[r2SCAN+U] triclinic MnV3Sb2(PO4)6 (P1): electrons per atom (filled shells, Mn 3d) = 5.2, band centre from the valence band top (filled shells, Mn 3d) = -2.27 eV, electrons per atom (filled shells, V 3d) = 3.0, band centre from the valence band top (filled shells, V 3d) = -3.00 eV, electrons per atom (filled shells, Sb 5s) = 1.7, band centre from the valence band top (filled shells, Sb 5s) = -7.75 eV
[DFT (r2SCAN)] hexagonal MgZrZn4 (P6/mmm): shear modulus = 52.0 GPa, Young's modulus = 128 GPa, Poisson ratio = 0.23, density = 6.22 g/cm³, hydrostatic bulk modulus = 78.1 GPa, universal anisotropy index = 0.87
[r2SCAN + spin-orbit coupling] NaLiSi2O5·2H2O (C2/c): valence spin splitting = 0.00 meV, valence spin splitting coefficient α = 0.00 eV Å, conduction spin splitting = 0.00 meV, conduction spin splitting coefficient α = 0.00 eV Å
[DFT (r2SCAN)] monoclinic Sc2Cu4Zn3 (C2/m): mean Bader charge (Sc) = 1.53 e, mean Bader charge (Cu) = -0.61 e, mean Bader charge (Zn) = -0.20 e
[r2SCAN+rVV10] monoclinic Sr3CaLa2Te6 (C2/m): bulk modulus = 45 GPa
[DFT (r2SCAN)] TaNb2B4 (Immm): elastic constant (C44) = 245 GPa, elastic constant (C55) = 205 GPa, elastic constant (C66) = 255 GPa
[DFT (r2SCAN)] Pt2Cu3Ga8 (Cmmm): mean Bader charge (Pt) = -1.29 e, mean Bader charge (Cu) = -0.27 e, mean Bader charge (Ga) = 0.42 e
[DFT (r2SCAN)] triclinic AgGeF6 (P-1): distance to the next valence band of its spin = 0.21 eV
[r2SCAN+U] gamma-FeO2H (Cmcm): volume = 8.8 Å³ per atom; vs lab value: volume 9.26 Å³/atom (diffraction)
[r2SCAN+rVV10] Cd(C4H3N2Cl)2(SCN)2 (P-1): volume = 14.3 Å³ per atom; vs lab value: volume 15.03 Å³/atom (293 K, diffraction)
[DFT (r2SCAN)] monoclinic Gd2AlGe6 (C2/m): elastic constant (C44) = 54.8 GPa, elastic constant (C55) = 51.8 GPa, elastic constant (C66) = 46.5 GPa, elastic constant (C15) = 2.8 GPa, elastic constant (C25) = -1.7 GPa, elastic constant (C35) = 0.8 GPa
[DFT (r2SCAN)] monoclinic Na4MgTeO6 (C2): electrons per atom (filled shells, Te 5s) = 0.7, band centre from the valence band top (filled shells, Te 5s) = -8.48 eV, electrons per atom (filled shells, Te 5p) = 1.3, band centre from the valence band top (filled shells, Te 5p) = -4.41 eV, electrons per atom (filled shells, O 2p) = 5.2, band centre from the valence band top (filled shells, O 2p) = -1.52 eV
[DFT (r2SCAN)] orthorhombic Sm7VO4Se8 (Pbam): other spins edge below the valence band top = 0.73 eV, other spins edge above the conduction band bottom = 0.50 eV
[DFT (r2SCAN)] tetragonal ordered Ta0.8Nb0.2Rh (P4/mmm): resistivity times mean free path along worst axis = 8.24 ×10⁻¹⁶ Ω m²
[DFT (r2SCAN)] rhombohedral UCo5 (R-3m): absorption of a small sphere in water (400 to 700 nm) = 11 μm²/μm³, absorption of a small sphere in water (700 to 1350 nm) = 3.5 μm²/μm³
[DFT (r2SCAN)] tetragonal Mg6NiSn (P42cm): states at the Fermi level = 0.25 per eV per atom